First-principles data

[r²SCAN+D3(BJ)-ATM] KSrCO3F (P-6m2): volume = 15.9 A^3/atom [observed: volume = 16.07 Å³/atom (293 K, diffraction)]
[PBE] Nb3Co8 (C2/m): volume = 12.5 A^3/atom
[MACE-MPA-0 (machine-learned potential)] LiSc (P4/nmm): volume = 22.3 A^3/atom
[MACE-MPA-0 (machine-learned potential)] W3Mo4 (C2/m): volume = 15.8 A^3/atom